DFT results

When SnSiTe (No. 129) (+2.4% biaxial strain in the (001) plane) is calculated with r²SCAN+rVV10, the ε_zz (z normal to the (001) plane) is -2.114 %.
Measurements on PdS2 (Pbca) find a volume of 18.99 Å³/atom (diffraction). We ran r²SCAN+rVV10 on 1T-PdS2 and found that its V/N is 17.6 Å^3/atom.
When PbAg2ZrTe4 (Cmm2) is calculated with SevenNet-l3i5 (machine-learned potential), the V/N is 36.3 Å^3/atom.
When IrCo2Ag (No. 123) is calculated with LDA (VWN), the net spin moment is 1.12 Bohr magnetons per atom.
We ran r2SCAN on Ge2Bi2Se5 (No. 8) and found that its calculated electronic band gap is 0.48 eV.
We ran optB88-vdW on Hf2Ti2CN3 (R-3m) (on the lattice of Hf2Zr2CN3) and found that its calculated electronic band gap is 0.00 eV.
When SnSi4 (R3m) (+2.4% biaxial strain in the (0001) plane, other dimensions held) is calculated with SevenNet-0 (machine-learned potential), the strain energy is 12.18 meV/atom and the average in-plane normal stress (+ tensile, − compressive) is 3.408 GPa.
When In2AlB3As6 (No. 174) is calculated with HSE06, the calculated electronic band gap is 0.00 eV.
We ran r2SCAN on BaCrMnO4 (No. 31) and found that its largest on-site spin moment is 3.720 μB.
When rock-salt SrS (No. 225) is calculated with LDA, the directionally averaged hole effective mass (harmonic mean) is 0.503 m_0.
As measured, unstrained AlSb (F-43m) has a volume of 28.86 Å³/atom (diffraction). We ran MACE-MPA-0 (machine-learned potential) on AlSb (+0.8% biaxial strain in the (001) plane) and found that its V/N is 30.1 Å^3/atom.
We ran GLLB-SC on ordered W0.2Mo0.8S2 (No. 8) (+3% biaxial strain in the (100) plane) and found that its directionally averaged hole effective mass (harmonic mean) is 0.695 m_0.